Computed values

According to r²SCAN, Sc3O [P63/mcm] has a single-crystal elastic constant C33 of 198.5 GPa, a single-crystal elastic constant C44 of 57.10 GPa, a ν (Hill average) of 0.237, a longitudinal wave speed c_L in a polycrystal of 6.835 km/s, a polycrystalline transverse sound velocity of 4.014 km/s and a Debye temperature derived from elastic moduli of 502.4 K.
At the r²SCAN+D3(BJ) level, CO2 [P42/mnm] shows a single-crystal elastic constant C33 of 14.73 GPa, a single-crystal elastic constant C44 of 8.46 GPa and a ν (Hill average) of 0.282. In the lab, CO2 (Pa-3) shows a Poisson's ratio of 0.26 (80 K).
At the HSE06 level, La2PdNiSn2 [P-6m2] shows a single-crystal elastic constant C33 of 63.10 GPa, a single-crystal elastic constant C44 of 40.39 GPa, a ν (Hill average) of 0.316, a longitudinal wave speed c_L in a polycrystal of 3.811 km/s, a polycrystalline transverse sound velocity of 1.975 km/s and a Debye temperature derived from elastic moduli of 227.1 K.
At the PBEsol level, FePdCu2 [I-4m2] shows a single-crystal elastic constant C33 of 236.4 GPa, a single-crystal elastic constant C44 of 91.55 GPa, a ν (Hill average) of 0.347, a longitudinal wave speed c_L in a polycrystal of 5.176 km/s, a polycrystalline transverse sound velocity of 2.503 km/s and a Debye temperature derived from elastic moduli of 362.8 K.
At the HSE06 level, Sc3PdNi2 [P4/mmm] shows a single-crystal elastic constant C33 of 212.7 GPa, a single-crystal elastic constant C44 of 45.27 GPa, a ν (Hill average) of 0.293, a longitudinal wave speed c_L in a polycrystal of 5.595 km/s, a polycrystalline transverse sound velocity of 3.028 km/s and a Debye temperature derived from elastic moduli of 395.6 K.
According to r²SCAN, NbPt2Al3 [P4/mmm] has a single-crystal elastic constant C33 of 225.2 GPa, a single-crystal elastic constant C44 of 95.29 GPa, a ν (Hill average) of 0.359, a longitudinal wave speed c_L in a polycrystal of 5.020 km/s, a polycrystalline transverse sound velocity of 2.357 km/s and a Debye temperature derived from elastic moduli of 319.4 K.
According to r²SCAN, TaW4Ru4 [I4/mmm] has a single-crystal elastic constant C33 of 452.5 GPa, a single-crystal elastic constant C44 of 119.3 GPa, a ν (Hill average) of 0.333, a longitudinal wave speed c_L in a polycrystal of 5.236 km/s, a polycrystalline transverse sound velocity of 2.623 km/s and a Debye temperature derived from elastic moduli of 352.3 K.
At the PBEsol level, CdPbCl6 [R-3] shows a single-crystal elastic constant C33 of 47.66 GPa, a single-crystal elastic constant C44 of 16.59 GPa, a ν (Hill average) of 0.269, a longitudinal wave speed c_L in a polycrystal of 3.021 km/s, a polycrystalline transverse sound velocity of 1.697 km/s and a Debye temperature derived from elastic moduli of 191.4 K.
At the PBEsol level, LiIrSi2O6 [R3] shows a single-crystal elastic constant C33 of 346.6 GPa, a single-crystal elastic constant C44 of 96.65 GPa, a ν (Hill average) of 0.294, a longitudinal wave speed c_L in a polycrystal of 7.252 km/s, a polycrystalline transverse sound velocity of 3.915 km/s and a Debye temperature derived from elastic moduli of 635.9 K.
According to r²SCAN, Cd2Hg2SSe3 [P3m1] has a single-crystal elastic constant C33 of 83.39 GPa, a single-crystal elastic constant C44 of 12.02 GPa, a ν (Hill average) of 0.376, a longitudinal wave speed c_L in a polycrystal of 3.309 km/s, a polycrystalline transverse sound velocity of 1.476 km/s and a Debye temperature derived from elastic moduli of 162.6 K.
At the PBEsol level, Nb2VW3 [P4/mmm] shows a single-crystal elastic constant C33 of 404.9 GPa, a single-crystal elastic constant C44 of 56.24 GPa, a ν (Hill average) of 0.362, a longitudinal wave speed c_L in a polycrystal of 5.059 km/s, a polycrystalline transverse sound velocity of 2.350 km/s and a Debye temperature derived from elastic moduli of 314.5 K.
According to r²SCAN, Mn5Pd [P-62m] has a single-crystal elastic constant C33 of 513.9 GPa, a single-crystal elastic constant C44 of 117.3 GPa, a ν (Hill average) of 0.363, a longitudinal wave speed c_L in a polycrystal of 6.526 km/s, a polycrystalline transverse sound velocity of 3.026 km/s and a Debye temperature derived from elastic moduli of 454.6 K.
At the r²SCAN level, VFe3 [I4/mmm] (lattice parameters set to VPt3 values) (remark: doubtful) shows a single-crystal elastic constant C33 of 10.85 GPa, a single-crystal elastic constant C44 of -98.77 GPa and a maximum atom-resolved spin moment of 3.005 μ_B.
According to r²SCAN, Sc3Zn4 [I4/mmm] has a single-crystal elastic constant C33 of 132.5 GPa, a single-crystal elastic constant C44 of 70.06 GPa, a ν (Hill average) of 0.234, a longitudinal wave speed c_L in a polycrystal of 5.265 km/s, a polycrystalline transverse sound velocity of 3.103 km/s and a Debye temperature derived from elastic moduli of 391.4 K.
At the PBEsol level, powellite (CaMoO4) shows a single-crystal elastic constant C33 of 127.8 GPa, a single-crystal elastic constant C44 of 33.29 GPa, a ν (Hill average) of 0.306, a longitudinal wave speed c_L in a polycrystal of 5.510 km/s, a polycrystalline transverse sound velocity of 2.914 km/s and a Debye temperature derived from elastic moduli of 415.3 K. In the lab, it shows a C33 of 126.5 GPa (tetragonal, single crystal, 298 K), a C44 of 36.9 GPa (single crystal, 293 K), a Poisson's ratio of 0.291 (293 K, Hill average from single-crystal elastic constants), a longitudinal speed of sound of 5.634 km/s (293 K, Hill average from single-crystal elastic constants), a transverse speed of sound of 3.06 km/s (293 K, Hill average from single-crystal elastic constants) and a Debye temperature of 432.8 K (298 K, from elastic constants, Hill average from single-crystal elastic constants, ultrasonic pulse).
At the r²SCAN level, V5Mo [P-3m1] shows a single-crystal elastic constant C33 of 225.1 GPa, a single-crystal elastic constant C44 of 65.10 GPa, a ν (Hill average) of 0.414, a longitudinal wave speed c_L in a polycrystal of 5.989 km/s, a polycrystalline transverse sound velocity of 2.289 km/s and a Debye temperature derived from elastic moduli of 323.8 K.
At the PBEsol level, Ba2Pt2Pd2P3 [I-4m2] shows a single-crystal elastic constant C33 of 190.9 GPa, a single-crystal elastic constant C44 of 47.63 GPa, a ν (Hill average) of 0.327, a longitudinal wave speed c_L in a polycrystal of 4.390 km/s, a polycrystalline transverse sound velocity of 2.228 km/s and a Debye temperature derived from elastic moduli of 275.4 K.
According to HSE06, HfSeH2 [R3m] has a single-crystal elastic constant C33 of 245.7 GPa, a single-crystal elastic constant C44 of 57.93 GPa, a ν (Hill average) of 0.223, a longitudinal wave speed c_L in a polycrystal of 4.889 km/s, a polycrystalline transverse sound velocity of 2.919 km/s and a Debye temperature derived from elastic moduli of 421.0 K.
According to PBEsol, V5CuCo4 [P4/mmm] has a single-crystal elastic constant C33 of 333.6 GPa, a single-crystal elastic constant C44 of 118.4 GPa, a ν (Hill average) of 0.360, a longitudinal wave speed c_L in a polycrystal of 6.359 km/s, a polycrystalline transverse sound velocity of 2.974 km/s and a Debye temperature derived from elastic moduli of 442.3 K.
At the HSE06 level, Ti2V3Rh [R-3m] (lattice parameters set to Hf2V3Rh values) shows a single-crystal elastic constant C33 of 231.6 GPa, a single-crystal elastic constant C44 of 79.48 GPa, a ν (Hill average) of 0.284, a longitudinal wave speed c_L in a polycrystal of 6.013 km/s, a polycrystalline transverse sound velocity of 3.300 km/s and a Debye temperature derived from elastic moduli of 434.4 K.
According to HSE12s, Zr4WC4 [I4/m] has a single-crystal elastic constant C33 of 429.4 GPa, a single-crystal elastic constant C44 of 129.1 GPa, a ν (Hill average) of 0.216, a longitudinal wave speed c_L in a polycrystal of 7.267 km/s, a polycrystalline transverse sound velocity of 4.376 km/s and a Debye temperature derived from elastic moduli of 605.6 K.
At the r²SCAN+rVV10 level, TiPt2Se5Te [P3m1] shows a single-crystal elastic constant C33 of 23.17 GPa, a single-crystal elastic constant C44 of 16.55 GPa and a ν (Hill average) of 0.238.
According to r²SCAN, Pt2Ni3Pb4 [P3m1] has a single-crystal elastic constant C33 of 208.6 GPa, a single-crystal elastic constant C44 of 39.79 GPa, a ν (Hill average) of 0.343, a longitudinal wave speed c_L in a polycrystal of 3.497 km/s, a polycrystalline transverse sound velocity of 1.709 km/s and a Debye temperature derived from elastic moduli of 214.1 K.
According to r²SCAN, RuZn4Cd2 [I4/mmm] has a single-crystal elastic constant C33 of 140.9 GPa, a single-crystal elastic constant C44 of 64.14 GPa, a ν (Hill average) of 0.307, a longitudinal wave speed c_L in a polycrystal of 4.490 km/s, a polycrystalline transverse sound velocity of 2.372 km/s and a Debye temperature derived from elastic moduli of 307.9 K.